First-principles data

PBEsol gives ilmenite-type TiSnO3 [R-3] a V/N of 15 A^3/atom.
r2SCAN predicts that La2BaH6 [I4/mmm, no. 139] has an E_f of -0.7 eV/atom.
r2SCAN predicts that OsRuMn6 [R-3m, no. 166] has a net spin moment of 1.0 μB per atom.
HSE06 predicts that CaCu2S2 [I41/amd] has an E_f of -1.1 eV/atom.
PBE predicts that Lu2Sr3O5Br2 [I4/mmm, no. 139] has a V/N of 20 A^3/atom.
r2SCAN gives Y2Si2O7 [P41212, no. 92] a V/N of 12 A^3/atom. Measurements on Y2Si2O7 (C2/m) find a volume of 12.92 Å³/atom (280 K, diffraction).
r2SCAN+U gives Cr2O3 [Fddd] a net spin moment of 0.0 μB per atom.
r2SCAN+rVV10 gives Lu2SrTe4 [C2/m, no. 12] an E_f of -1.7 eV/atom.
r2SCAN gives Sc2S3 [Fddd, no. 70] a net spin moment of 0.0 μB per atom.
r2SCAN gives SnCs2O2F2 [I4/mmm, no. 139] a V/N of 19 A^3/atom.
PBE gives elpasolite GdNaRb2F6 a V/N of 19 A^3/atom.
r2SCAN predicts that Al2Rb2H3 [C2/m, no. 12] has a V/N of 23 A^3/atom.
r2SCAN predicts that GaNiZr [P63/mmc, no. 194] has a net spin moment of 0.1 μB per atom.
PBE predicts that Fe2Se3 [C2/m] has a net spin moment of 0.0 μB per atom.
r2SCAN+rVV10 gives NbSc4K3O10 [P1, no. 1] an E_f of -3.2 eV/atom.
r2SCAN predicts that BaPt4B4 [I4/m] has an E_f of -0.5 eV/atom.
r2SCAN+rVV10 gives HfRb2S3 [C2/m, no. 12] an E_f of -1.6 eV/atom.
HSE06 gives Sc2O2S [P63/mmc, no. 194] a V/N of 13 A^3/atom. As measured, it has a volume of 13.43 Å³/atom (diffraction).
r2SCAN+rVV10 gives Au3K3SbAs [R3m, no. 160] an O2 uptake by weight in the first reaction step of 2.0 %.
r2SCAN predicts that NbRbTeO6 [Imma, no. 74] has an E_f of -2.1 eV/atom.
HSE06 predicts that SrBa2I6 [P-3, no. 147] has a theoretical smallest valence-to-conduction band separation at the same k-point of 4.58 eV.
PBE gives PuNb2Si2Sb2 [I4/mmm] a maximum atomic magnetic moment μ_max of 5.36 Bohr magnetons, a μ_0M of 0.48 T, an abs((N_↑ − N_↓)/(N_↑ + N_↓)) at E_F of 43 % and an energetic preference for ferromagnetism over the lowest-lying alternative ordering of 1 meV per magnetic atom.
r2SCAN gives PdF2 [R-3m, no. 166] a V/N of 12 A^3/atom. As measured, PdF2 (P42/mnm) has a volume of 13.87 Å³/atom (diffraction).
PBEsol+U+V (U and V by linear response) predicts that FeCo2O3F [Ima2, no. 46] (element: Co) has a maximum atomic moment m_max within PBEsol+U+V of 3.84 Bohr magnetons.